DFT results

rhombohedral FeCu (#166) / DFT-PBEsol / volumetric mass density 8.873 g/cm^3 / nearest-neighbor distance averaged over all atoms 2.473 angstrom / a-axis lattice constant 2.473 angstrom / cell length c 12.65 angstrom / mean distance between the copper site and the 12 closest atoms 2.510 angstrom
beta-Si3N4 (P63/m), started as P63/m / DFT-PBE / volumetric mass density 3.104 g/cm^3 / nearest-neighbor distance averaged over all atoms 1.750 angstrom / a-axis lattice constant 7.686 angstrom / cell length c 2.934 angstrom / smallest separation between any silicon atom and another atom 1.748 angstrom [lab value: density = 3.1 g/cm³ (β, ceramic, hot-pressed), a = 7.602, c = 2.907 Å (β)]
rutile germanium dioxide / DFT-PBE / volumetric mass density 6.017 g/cm^3 / nearest-neighbor distance averaged over all atoms 1.892 angstrom / a-axis lattice constant 4.467 angstrom / cell length c 2.894 angstrom / mean distance between the germanium site and the 6 closest atoms 1.908 angstrom [lab value: density = 6.239 g/cm³ (α, tetragonal, 293 K), a = 4.395, c = 2.86 Å (diffraction)]
trigonal TiSnSe$_{4}$ (#164) / PBE+D3(BJ) / volumetric mass density 5.753 g/cm^3 / nearest-neighbor distance averaged over all atoms 2.637 angstrom / a-axis lattice constant 3.683 angstrom / cell length c 23.71 angstrom / mean distance between the titanium site and the 6 closest atoms 2.585 angstrom